Simulation summary

B20 CoSi | LDA | volume 10.3 Å³/atom
ordered AlAs0.25P0.75 [P-43m, cubic] | PET-OMat-S+D3(BJ) (machine-learned potential) | volume 20.8 Å³/atom
wurtzite BP [P6_3mc, hexagonal] | PBE+rVV10L | volume 11.7 Å³/atom; vs measured: BP (F-43m): volume 11.68 Å³/atom (diffraction)
NbAs [P6_3/mmc, hexagonal] | LDA | volume 17.2 Å³/atom; vs measured: NbAs (I41md): volume 17.39 Å³/atom (diffraction)
tetragonal CaC2, uniaxial strain ε = +0.5% along [110] | PBEsol | volume 15.5 Å³/atom; vs measured: unstrained CaC2 (P-1): volume 16.32 Å³/atom (diffraction)
antifluorite K2Se, at 4 GPa | PBE | volume 32.7 Å³/atom; vs measured: K2Se (Fm-3m) at ambient pressure: volume 37.69 Å³/atom (diffraction)
ordered In0.5Al0.5P0.5As0.5 [P3m1, trigonal], biaxially strained by +1.2% in the (0001) plane | PET-MAD-S 1.6 (machine-learned potential) | volume 24.8 Å³/atom
cubic K3Sb [Fm-3m] | SevenNet-l3i5 (machine-learned potential) | volume 39.5 Å³/atom; vs measured: volume 38.29 Å³/atom (diffraction)
211 MAX phase Nb2AlC | PBEsol | volume 14.3 Å³/atom
rock-salt SrTe [Fm-3m], +2.4% biaxial strain in the (110) plane | LDA | volume 36.2 Å³/atom
Ru3Rh [P-6m2, hexagonal] | PET-OMat-S (machine-learned potential) | volume 13.8 Å³/atom
Ti2AlN [P63/mmc], -1% biaxial strain in the (0001) plane | PBEsol | volume 12.7 Å³/atom
CrB-type NbB [Cmcm] | PBEsol | volume 11.2 Å³/atom; vs measured: volume 11.39 Å³/atom (diffraction)
KYO2 [R-3m] | WC | volume 15.8 Å³/atom
Nowotny–Juza LiZnN | LDA | volume 9.1 Å³/atom; vs measured: volume 9.67 Å³/atom (diffraction)
MgO [Fm-3m], -2.4% biaxial strain in the (111) plane | LAK | volume 8.9 Å³/atom; vs measured: unstrained MgO (Fm-3m): volume 9.44 Å³/atom (diffraction)
anatase-type ZrO2 | rigid-ion Morse (force field) | volume 14.2 Å³/atom; vs measured: ZrO2 (P21/c): volume 11.74 Å³/atom (diffraction)
CuAl2-type Cr2B | LDA | volume 8.9 Å³/atom; vs measured: volume 9.67 Å³/atom (diffraction)
AlBN2 [R3m, rhombohedral] | PBEsol | volume 8.2 Å³/atom
L12 Pd3Pt [Pm-3m] | PBEsol | volume 14.6 Å³/atom
L10 PtZn [P4/mmm, tetragonal] | r2SCAN | volume 14.2 Å³/atom; vs measured: volume 14.40 Å³/atom (diffraction)
zinc-blende GaSb [F-43m, cubic] | PBE | volume 29.9 Å³/atom
NiAl2 [P-3m1, trigonal] | r2SCAN | volume 13.5 Å³/atom
D019 Ti3Sn | PBEsol | volume 17.4 Å³/atom
KO3Br [R3m, rhombohedral], at 4.5 GPa | LDA | volume 13.7 Å³/atom; vs measured: KO3Br (R3m) at ambient pressure: volume 16.95 Å³/atom (diffraction)
Mg2C [Fm-3m] | PBEsol | volume 13.3 Å³/atom
AlB2 [P6/mmm, hexagonal] | r2SCAN | volume 8.4 Å³/atom
nickeline (NiAs) [P63/mmc], -1% biaxial strain in the (0001) plane | r2SCAN | volume 13.9 Å³/atom; vs measured: unstrained NiAs (P63/mmc): volume 14.07 Å³/atom (diffraction)
anatase TiO2 [I41/amd], at 2.5 GPa | GFN1-xTB (tight binding) | volume 10.0 Å³/atom; vs measured: TiO2 (I41/amd) at ambient pressure: volume 11.36 Å³/atom (diffraction)
CsAu [Pm-3m, cubic] | PBEsol | volume 35.7 Å³/atom; vs measured: volume 38.60 Å³/atom (293 K, diffraction)
PtIn2 [Fm-3m] | PET-OMat-S (machine-learned potential) | volume 22.5 Å³/atom; vs measured: volume 21.48 Å³/atom (diffraction)
CaGaSiH [P3m1] | PBE | volume 17.3 Å³/atom; vs measured: volume 17.26 Å³/atom (diffraction)